First-principles data

crystal	symmetry	case	lab value	method	remark	result
gallium antimonide	Immm, No. 71	-	GaSb (F-43m): shear modulus = 34.2 GPa (isotropic average of measured elastic constants), Young's modulus = 85 GPa (polycrystal, 298 K)	PET-OMat-S (machine-learned potential)	-	G_Hill 28.28 GPa; Young's modulus (Voigt–Reuss–Hill average) 70.92 GPa; total energy per atom referenced to the wurtzite (B4) structure 184.0 meV/atom
Ba₃GeSe₄	Pm-3m, No. 221	-	-	PBEsol	without LO-TO splitting	top zone-centre optical mode 148 cm-1
antifluorite potassium oxide	Fm-3m, No. 225	+1.6% uniaxial strain along [111]	unstrained K2O (Fm-3m): density = 2.35 g/cm³; unstrained K2O (anti-fluorite, Fm-3m): a = 6.436 Å (298 K)	PBEsol	-	lattice constant a 6.357 Å; crystallographic density D_x 2.436 g cm⁻³; mean nearest-neighbour distance 2.740 Å; smallest first-neighbour distance of oxygen 2.740 Å; distance from oxygen to the furthest atom in its first coordination sphere 2.789 Å; average transverse strain -0.582 %
GaBAs₂	P-4m2, No. 115	-	-	r²SCAN	-	atomic volume 18.0 Å³/atom
body-centered cubic molybdenum	-	at 1.5 GPa	Mo (Im-3m) at ambient pressure: volume = 15.57 Å³/atom (diffraction)	rev-vdW-DF2	-	atomic volume 15.6 Å³/atom
face-centered cubic rhodium	-	at 10 GPa	Rh (Fm-3m) at ambient pressure: volume = 13.75 Å³/atom (diffraction)	PBE+SOC	-	atomic volume 13.6 Å³/atom
MnPS3	C2/m	-	band gap = 3.0 eV (monoclinic), ordered moment = 4.43 μB (monoclinic layered, antiferromagnetic, for Mn, neutron powder diffraction)	PBE0	-	calculated E_g^dir 3.494 eV; largest atomic spin magnetic moment 4.392 Bohr magnetons
NiCu₂Al	R3m, No. 160	-	-	EAM (force field)	doubtful: it relaxed to a cell whose proportions differ from the given one's by over 8%	G_Hill 27.04 GPa; Young's modulus (Voigt–Reuss–Hill average) 72.67 GPa; elastic stiffness constant C11 122.2 GPa; elastic stiffness constant C12 56.80 GPa; elastic stiffness constant C13 45.63 GPa; elastic stiffness constant C33 158.4 GPa
ordered InAs₀.₅Sb₀.₅	P-4m2, No. 115	-	-	PBE	-	atomic volume 25.8 Å³/atom
H₂CdTiO₄	Pm, No. 6	-	-	PBEsol	-	harmonic mean of the directional hole effective masses 1.076 m₀
Ca₂SnSb	Amm2, No. 38	+0.8% biaxial strain in the (010) plane	-	MACE-MPA-0 (machine-learned potential)	-	energy relative to the unstrained structure 0.861 meV/atom; average in-plane stress (tensile positive) 0.562 GPa
IrCS₄	P2₁/c, No. 14	+0.75% uniaxial strain along [100]	-	PBEsol	-	calculated VBM–CBM gap 0.00 eV
Mn₂Cu₃	I4/mmm, No. 139	+1% uniaxial strain along [100]	-	PBEsol	-	magnetic moment per atom 1.47 μB per atom
RhIrO4	Cmmm	-	-	r²SCAN	doubtful: it includes the strain energy of another functional's geometry	ΔH_f -0.98 eV atom⁻¹
NaBaTiNbO₆	F-43m, No. 216	-	-	MACE-MPA-0+D3(BJ) (machine-learned potential)	-	ΔH_f -2.95 eV atom⁻¹
AgLi₂CuS₂	P-6m2, No. 187	-	-	PBEsol	doubtful: the gap is so narrow that the bands may be inverted	harmonic mean of the directional hole effective masses 0.143 m₀
Se	C2/m	at 6 GPa	-	r²SCAN	doubtful: the k-mesh, or the interpolation on it, may be too coarse	near-Fermi-level density of states (DOS, window half-width ≈ 0.2 eV) 0.082 states/eV per atom
HfVCrN3	P3m1	at 4.5 GPa	-	MACE-MPA-0 (machine-learned potential)	-	atomic volume 9.4 Å³/atom
LuPdIn	P-62m, No. 189	+1% biaxial strain in the (0001) plane	-	r2SCAN+SOC	-	near-Fermi-level density of states (DOS, window half-width ≈ 0.2 eV) 0.590 states/eV per atom
CsAg₂I₃	Cmcm, No. 63	-	-	r2SCAN+rVV10	doubtful: it includes the strain energy of another functional's geometry	ΔH_f -0.98 eV atom⁻¹
CdHg3SeTe3	P4/mmm	-	-	PBEsol+D3(BJ)	doubtful: it includes the strain energy of another functional's geometry	ΔH_f -0.12 eV atom⁻¹
V₃Ge	P6₃/mmc, No. 194	-	V3Ge (cubic, Pm-3n): formation enthalpy = -141.2 kJ/mol (298 K)	PBEsol	-	ΔH_f -0.23 eV atom⁻¹
nitinol austenite	-	-	-	EAM (force field)	without LO-TO splitting	top zone-centre optical mode 267 cm-1
CoNiSi₄	C2/m, No. 12	+3% biaxial strain in the (001) plane	-	LDA	-	distance from cobalt to the furthest atom in its first coordination sphere 2.336 Å; lattice strain perpendicular to the (001) planes -2.726 %